Computed values

- monoclinic BiBaO₃ (space group C2/m, monoclinic), biaxially strained by +2% in the (001) plane: SevenNet-l3i5 (machine-learned potential) (remark: without LO-TO splitting) highest zone-center phonon 437 cm-1 [measured: unstrained BiBaO3 (breathing-distorted perovskite, C2/m): highest zone-centre phonon 565 cm⁻¹ (Raman scattering)]
- GaTl₂In₃Pd₆ (space group Cmmm, orthorhombic): SOGGA11 volume 18.4 Å³/atom